## cubic Laves phase LaAl₂
r2SCAN results
lattice constant a: 8.120 Å
expt.: a = 8.18 Å (C15 (Cu2Mg type), diffraction)

## A15 Cr₃Ga (Pm-3n, cubic)
PBEsol results
lattice constant a: 4.536 Å
expt.: a = 4.645 Å (Cr3Si type)

## hübnerite (MnWO₄)
HSE06 results
isotropic shear modulus: 49.5 GPa
isotropic Young's modulus: 132 GPa
isotropic Poisson's ratio: 0.335
elastic constant C11: 206 GPa
elastic constant C12: 88.5 GPa
elastic constant C13: 107 GPa

## gamma-CuTi-type ZrAg
BEEF-vdW results
volume: 21 Å³/atom
expt.: volume = 19.85 Å³/atom (diffraction)